Simulation summary

Calculations on potassium octafluororhenate(VI) (K2ReF8) (Pnma, #62) with r2SCAN+rVV10 yield a volume of 13.7 Å³/atom. Experiment gives it a volume of 14.98 Å³/atom (diffraction).
With r²SCAN, we obtain for Na2Te4O9 (P-1) a volume of 15.6 Å³/atom. In experiments on Na2Te4O9 (Pccn), the volume is 15.48 Å³/atom (298 K, diffraction).
Calculations on W2Mo3Si3 (Ibam) with r²SCAN yield a volume of 14.2 Å³/atom.
Calculations on GaSnSbO6 (P4_2nm, #102) with r²SCAN yield a volume of 11.2 Å³/atom.
Calculations on Mg3TeSe2 (Cmc2_1, #36) with r2SCAN+rVV10 yield a volume of 28.3 Å³/atom.
With r2SCANh, we obtain for Ag16Ga7Al8VS32 (I-4, #82) a volume of 21.4 Å³/atom.
Calculations on bismuth scandate (BiScO3) (C2/c, #15) with r²SCAN yield a volume of 13.8 Å³/atom. As measured, BiScO3 (C2) has a volume of 13.73 Å³/atom (diffraction).
Calculations on Cu16Zn8TiSi7S32 (Cm, #8) (nonmagnetic calculation) with r2SCANh yield a volume of 18.1 Å³/atom.
Calculations on InCrO3 (R3c, #161) with r²SCAN yield a volume of 11.0 Å³/atom.
With r²SCAN, we obtain for Cu3TaTeSe2S (Cm) a volume of 23.1 Å³/atom.
With rev-vdW-DF2, we obtain for YGaI (P-3m1, #164) a volume of 28.5 Å³/atom.
Calculations on CrB-type strontium monogermanide (Cmcm, #63) with r²SCAN yield a volume of 28.8 Å³/atom. Experimentally, it has a volume of 28.46 Å³/atom (diffraction).